Q: What does r²SCAN+U give for NdCrTeO6 (space group P-31c, No. 163)?
A: The shear modulus is 70 GPa and the Young's modulus is 182 GPa.

Task: estimate the DFT (r2SCAN) result for PdPt3 (space group I4/mmm, No. 139).
Answer: volume 15.2 Å³/atom

Q: What does r²SCANh give for Sr3Cu2Sc2O5S2 (space group I4/mmm, No. 139)?
A: The calculated least direct gap is 3.02 eV, the density is 4.84 g/cm³ and the energy above competing phases is 34 meV/atom.
As measured, it has a band gap of 3.1 eV.

Q: What does hybrid DFT (HSE06) give for yttrium(III) selenide (Y2Se3) (space group Fddd, No. 70)?
A: The calculated band gap is 2.15 eV.

Task: estimate the r²SCAN+rVV10 result for Pr5Ru2O12 (space group C2/m, No. 12).
Answer: energy of formation -2.91 eV/atom

Q: What does spin-polarised G0W0@HSE06 give for V2WO6 (space group P42/mnm)?
A: The margin from the conduction edge up to the lowest empty d level by G0W0 from HSE06 is 0.00 eV.

Q: What does DFT (r2SCAN) give for ZnAlSbTe (space group Pmn2_1, No. 31)?
A: The density is 4.89 g/cm³, the energy above competing phases is 9 meV/atom and the cohesive energy is 2.88 eV/atom.

Task: estimate the r²SCAN+U result for spinel cobalt gallate.
Answer: shear modulus 81 GPa and Young's modulus 214 GPa

Q: What does DFT (r2SCAN) give for CASN (CaAlSiN3) (space group Cc, No. 9)?
A: The density is 3.25 g/cm³, the energy above competing phases is -17 meV/atom and the cohesive energy is 5.64 eV/atom.
As measured, CaAlSiN3 (Cmc21) has a density of 3.26 g/cm³ (Eu2+-activated phosphor).

Task: estimate the r²SCAN+U result for β′-lithium nickel phosphate.
Answer: density 3.99 g/cm³ and energy above competing phases -13 meV/atom

Task: estimate the DFT (r2SCAN) result for CsLiCd3O4 (space group Cm).
Answer: bulk modulus 76 GPa

Task: estimate the DFT (r2SCAN) result for monoclinic Ba2BiTaO6.
Answer: bulk modulus 137 GPa